Ge2O3 (space group R-3); HSE06; computed band gap: 3.89 eV
GeAs2 (space group Pnma); HSE06; computed band gap: 0.53 eV [experiment: GeAs2 (Pbam): band gap 1.06 eV]
TcRu2B5 (space group P-6m2); B3LYP; computed band gap: 0.00 eV
Re3SnSbAs5 (space group Fmm2); r²SCAN+rVV10; computed band gap: 1.12 eV
RbSbBrF3 (space group P-1); HSE06; computed band gap: 4.77 eV
Rb2(Cl3)(ClO4) (space group I-42m); HSE06; computed band gap: 4.51 eV
H2B2P2O9 (space group C2); r2SCAN; computed band gap: 6.59 eV
Hg3SnF6 (space group P-1); r²SCAN+rVV10; computed band gap: 1.83 eV